Computed values

Formula	Space group	Theory	Remark	E_f [eV per atom]	experimental value
ordered CdBr1.5Cl1.5	No. 5	DFT-PBEsol	-	-0.80	-
Cs5F4Cl	C2/m	PET-MAD-S 1.6 (machine-learned potential)	-	-2.73	-
PdSn2	No. 225	DFT (r2SCAN)	-	-0.34	PdSn2 (I41/acd): formation enthalpy = -150 kJ/mol, or -0.518 eV per atom (at 300 K, by direct drop calorimetry)
AlNbRh2	No. 123	DFT-PBEsol	-	-0.78	-
Br2I2OW	No. 12	rMS-RPBEl	doubtful: it includes the strain energy of another functional's geometry	-0.54	-
Ge2HfO8Pb	No. 12	DFT (r2SCAN)	-	-1.99	-
As2In4PSb	No. 160	DFT (LDA)	-	-0.15	-
IrNb	No. 63	MACE-MPA-0 (machine-learned potential)	-	-0.47	-
CuGe2SrZn	No. 119	optB88-vdW	-	-0.42	-
Hf2PtV3	No. 166	mBEEF	-	-0.51	-
ordered AlP0.875As0.125	No. 216	DFT (LDA)	doubtful: it includes the strain energy of another functional's geometry	-0.61	-
Al2AsIn2N3	No. 25	PET-OMat-S (machine-learned potential)	-	-0.40	-
CaYZn	I4mm	SevenNet-l3i5 (machine-learned potential)	-	-0.18	-
Hg2S3Se2Zn3	No. 160	PET-OMat-S (machine-learned potential)	-	-0.49	-
Mg2STe4Zn3	No. 160	DFT (r2SCAN)	-	-0.77	-
V3Pd2	I4/mmm	hybrid DFT (HSE06)	-	-0.29	-
InGaAlSb3	Cm	vdW-DF-cx	doubtful: it includes the strain energy of another functional's geometry	-0.10	-
C2CaNi2Sr	No. 69	vdW-DF-cx	-	0.04	-
BiRbTe2	No. 166	WC	-	-0.59	-
Sn2TiTe6	R-3	r²SCAN+rVV10	-	-0.33	-
BaNb4O12Sr	No. 10	BLYP	doubtful: it includes the strain energy of another functional's geometry	-2.88	-
OZr2	No. 162	DFT (r2SCAN)	-	-2.00	-
InMo3	No. 223	PET-OMAD-S (machine-learned potential)	-	0.15	-
CP3Zr4	No. 221	PET-OMAD-S (machine-learned potential)	-	-1.16	-
Ga2Hf6Ni	No. 189	hybrid DFT (HSE06)	-	-0.41	-
MnPd2Pt	No. 123	DFT-PBEsol	-	-0.23	-
AlPd3	No. 194	MS0	-	-0.69	-
SSe5Sn3	No. 156	rVV10	-	-0.33	-
Ge2LaO8Ta	No. 119	vdW-DF-cx	-	-2.39	-
As3Cu2Mg2PY2	No. 8	DFT (r2SCAN)	-	-1.00	-
AsB3N2	No. 156	DFT-PBEsol	-	-0.22	-
AlCu2GaSTe3	No. 1	DFT (LDA)	doubtful: it includes the strain energy of another functional's geometry	-0.36	-